{"compound": "ordered In0.75Ga0.25As0.25Sb0.75", "space_group": "R3m, rhombohedral", "method": "r2SCAN", "remark": "without LO-TO splitting", "top zone-centre optical mode [cm⁻¹]": 211}
{"compound": "Au2Ga2Te3Se", "space_group": "C2", "system": "-3.6% biaxial strain in the (001) plane", "method": "N12", "volume [Å³ per atom]": 27}
{"compound": "SnPb3S4", "space_group": "C2/m, monoclinic", "system": "+1.5% biaxial strain in the (001) plane", "method": "r2SCAN", "calculated bandgap [eV]": 0.2}
{"compound": "ZnIrScY", "space_group": "F-43m, cubic", "method": "MACE-MPA-0 (machine-learned potential)", "enthalpy of formation [eV atom⁻¹]": -0.6}
{"compound": "CaSrNBr", "space_group": "P-3m1, trigonal", "system": "on the lattice of SrCaNI", "method": "PBEsol", "calculated bandgap [eV]": 1.8}
{"compound": "GaCuTeSe", "space_group": "Cc, monoclinic", "method": "LDA", "enthalpy of formation [eV atom⁻¹]": -0.3}
{"compound": "AgLi3I4", "space_group": "I-42m, tetragonal", "method": "PBEsol", "volume [Å³ per atom]": 32}
{"compound": "Sn3Se4Te2", "space_group": "P-3m1", "system": "on the lattice of Pt3Se4Te2", "method": "r2SCAN+rVV10", "mean nearest-neighbor separation [Å]": 2.716, "mean distance between the tin site and the 6 closest atoms [Å]": 2.736}
{"compound": "ellisite (Tl3AsS3)", "space_group": "R3m, rhombohedral", "method": "r2SCAN", "enthalpy of formation [eV atom⁻¹]": -0.4}
{"compound": "GaAgTe2", "space_group": "I-42d, tetragonal", "method": "r2SCAN+D3(BJ)", "volume [Å³ per atom]": 30, "lab value": "volume 29.51 Å³/atom (diffraction)"}
{"compound": "ordered In0.2Al0.8P0.2As0.8", "space_group": "R3m, rhombohedral", "system": "+2% biaxial strain in the (0001) plane", "method": "GW (G0W0@r2SCAN)", "calculated bandgap [eV]": 1.5}
{"compound": "WZr4HfN6", "space_group": "P3m1, trigonal", "method": "PBEsol", "density of states within about 0.4 eV of the Fermi energy [states/eV per atom]": 0.352, "G_H [GPa]": 152.5, "Hill-averaged Young's modulus [GPa]": 387.4, "elastic constant C11 [GPa]": 508.3, "elastic constant C12 [GPa]": 169.9, "elastic constant C13 [GPa]": 163.8}